Calculated properties

At the the study of doping limits (r²SCAN, against HSE06's band edges) level, ScAl3N4 (Cm) shows a n-type doping limit below the conduction-band bottom of -0.21 eV, a p-type doping limit above the valence-band top of 0.82 eV and a higher doping limit of 0.82 eV.

According to r²SCAN+rVV10, the (210) surface plane of cubic Si7C (P-43m, no. 215) has a surface energy of 1.47 J/m².

At the DFT (r2SCAN) level, AcNi2 (P6/mmm) shows a largest atomic moment of 0.41 μB, a magnetisation of 0.00 T, a size of the spin polarisation at Fermi level of 0.00 % and a lead of parallel spins over the best other order of -6 meV per magnetic atom.

According to DFT (r2SCAN), Rb4IrO4 (C2/m) has a volume of 21.4 Å³ per atom.

At the DFT (r2SCAN) level, the (110) surface plane of orthorhombic Zn8In8Al7BO32 (Fmm2, no. 42) shows a surface energy of 1.22 J/m².

According to DFT (r2SCAN), orthorhombic Pd3Pt4 (Immm, no. 71) (remark: the magnetic order is undecided) has a largest atomic moment of 0.44 μB, a magnetisation of 0.29 T, a size of the spin polarisation at Fermi level of 31 % and a lead of parallel spins over the best other order of 3 meV per magnetic atom.

According to r²SCAN+rVV10, orthorhombic Ba2In5As5 (Pnma, no. 62) has a net magnetic moment of 0.00 μB per atom.

At the r²SCAN+U level, triclinic Li12MgFe3(HPO4)4(PO4)4 (P-1, no. 2) shows a shear modulus of 46 GPa and a Young's modulus of 116 GPa.

At the DFT (r2SCAN) level, the (113) surface of Zr5Si4 (P41212) shows a surface energy of 2.04 J/m².

According to DFT (r2SCAN), ZnMoN2 (P63mc) has a formation energy of -0.43 eV per atom.

According to DFT (r2SCAN), the (150) surface plane of orthorhombic Zr3BiO (Cmcm, no. 63) (remark: perhaps lowered by a distortion) has a surface energy of 0.88 J/m².

According to r²SCAN+rVV10, the (111) surface plane of tetragonal MgGa2SnN4 (I-42m, no. 121) (remark: may be polar) has a surface energy of 2.45 J/m².

According to DFT (r2SCAN), monoclinic Zr36Ga12O12N (Pm, no. 6) (no spin) has a formation energy of -1.51 eV per atom.

At the r²SCAN+U level, Cu16FeIn7O32 (C2) shows a bulk modulus of 170 GPa.

At the an estimate of Ce³⁺'s light (r²SCAN+U ΔSCF and a learned potential's force constants) level, monoclinic CaGe(PO4)2 (C2/c, no. 15) shows an estimated Stokes shift of Ce³⁺ of 0.14 eV and an estimated width of each of Ce³⁺'s two emission bands at 300 K of 152 meV.

According to DFT (r2SCAN), monoclinic K4OsO4 (C2/m, no. 12) has a largest atomic moment of 0.81 μB, a magnetisation of 0.00 T and a lead of parallel spins over the best other order of -1 meV per magnetic atom.